First-principles data

PET-OMAD-S (machine-learned potential) predicts that tetragonal dinickel boride (Ni2B) [I4/mcm] (-2.4% strain applied along the [001] axis) has a cell volume per atom of 8.4 Å3/atom. Experimentally, unstrained Ni2B (I4/mcm) has a volume of 8.82 Å³/atom (diffraction).